DFT results

With hybrid DFT (HSE06), we obtain for Re2SeS3 [P-1, No. 2] a calculated direct gap Eg^dir of 1.49 eV.

Calculations on Be2Si2C3 [P42/nmc, No. 137] with DFT (r2SCAN) yield a calculated direct gap Eg^dir of 1.25 eV.

Calculations on YN [P63/mmc] with hybrid DFT (HSE06) yield a calculated direct gap Eg^dir of 1.32 eV, a mass density of 5.76 g/cc and an energy above the lowest-energy combination of other phases of 365 meV per atom. In the lab, YN (Fm-3m) shows a smallest direct gap of 1.45 eV (powder, optical absorption edge) and a density of 5.887 g/cm³ (X-ray).

With r²SCANh, we obtain for K2TiCdSi2 [P-4m2, No. 115] a calculated direct gap Eg^dir of 1.32 eV, a mass density of 3.09 g/cc and an energy above the lowest-energy combination of other phases of 200 meV per atom.

Calculations on Cu2CdGeTe2S2 [C2, No. 5] with hybrid DFT (HSE06) yield a calculated direct gap Eg^dir of 1.04 eV.

Calculations on Be3MoN4 [P-43m] with hybrid DFT (HSE06) yield a calculated direct gap Eg^dir of 3.88 eV, a mass density of 4.24 g/cc and an energy above the lowest-energy combination of other phases of 126 meV per atom.

With DFT (r2SCAN), we obtain for ZnBe2Te3 [I-4m2, No. 119] a calculated direct gap Eg^dir of 2.37 eV.

With hybrid DFT (HSE06), we obtain for TlBiPo2 [R-3m, No. 166] a calculated direct gap Eg^dir of 0.19 eV.

Calculations on B2AsP [I-42d, No. 122] with hybrid DFT (HSE06) yield a calculated direct gap Eg^dir of 2.04 eV, a calculated energy gap including spin-orbit interaction of 1.81 eV, a mass density of 4.23 g/cc and an energy above the lowest-energy combination of other phases of 16 meV per atom.

Calculations on ZnO [F-43m] with hybrid DFT (HSE06) yield a calculated direct gap Eg^dir of 2.41 eV. In experiments on ZnO (F-43m), the band gap is 3.27 eV (zinc blende).

Calculations on InPaO3 [R3m, No. 160] (no spin) with r²SCANh yield a calculated direct gap Eg^dir of 2.92 eV and a mass density of 7.92 g/cc.

With hybrid DFT (HSE06), we obtain for Rb3Y2ScSe3S3 [Cm] a calculated direct gap Eg^dir of 3.33 eV.

Calculations on RbBiSb [C2/m, No. 12] with hybrid DFT (HSE06) yield a calculated direct gap Eg^dir of 0.86 eV and a calculated energy gap including spin-orbit interaction of 0.30 eV.

Calculations on SrCN2 [Pnnm] with HSEsol yield a calculated direct gap Eg^dir of 5.66 eV, a calculated energy gap including spin-orbit interaction of 5.16 eV, a mass density of 3.34 g/cc and an energy above the lowest-energy combination of other phases of 11 meV per atom.

With DFT (r2SCAN), we obtain for PrCdZnFeO6 [P21, No. 4] (remark: 4f levels left out) a calculated direct gap Eg^dir of 1.34 eV.

With hybrid DFT (HSE06), we obtain for Cd2OS [I-42d] a calculated direct gap Eg^dir of 1.32 eV, a calculated energy gap including spin-orbit interaction of 1.32 eV, a mass density of 5.58 g/cc and an energy above the lowest-energy combination of other phases of 46 meV per atom.

With hybrid DFT (HSE06), we obtain for W2SiTeSe5 [P2, No. 3] a calculated direct gap Eg^dir of 1.88 eV and a calculated energy gap including spin-orbit interaction of 1.52 eV.

With hybrid DFT (HSE06), we obtain for VMoTe2Cl2 [P3m1, No. 156] a calculated direct gap Eg^dir of 1.51 eV and a calculated energy gap including spin-orbit interaction of 1.37 eV.

With DFT (r2SCAN), we obtain for BeB2S4 [I-4, No. 82] a calculated direct gap Eg^dir of 2.72 eV.

With hybrid DFT (HSE06), we obtain for Ga5O3(BO3)3 [R-3c] a calculated direct gap Eg^dir of 5.66 eV, a calculated energy gap including spin-orbit interaction of 5.58 eV, a mass density of 5.13 g/cc and an energy above the lowest-energy combination of other phases of 100 meV per atom.

Calculations on Y4CoSc3W4O24 [P1, No. 1] with hybrid DFT (HSE06) yield a calculated direct gap Eg^dir of 3.51 eV and a calculated energy gap including spin-orbit interaction of 3.50 eV.

Calculations on GeWO4 [Cmmm] with r²SCANh yield a calculated direct gap Eg^dir of 1.40 eV and a mass density of 8.75 g/cc.

With DFT (r2SCAN), we obtain for Tl2HgSnS4 [I-42m] a calculated direct gap Eg^dir of 1.34 eV.

With hybrid DFT (HSE06), we obtain for BaLaY3Si3O13 [P63, No. 173] a calculated direct gap Eg^dir of 6.06 eV and a calculated energy gap including spin-orbit interaction of 6.07 eV.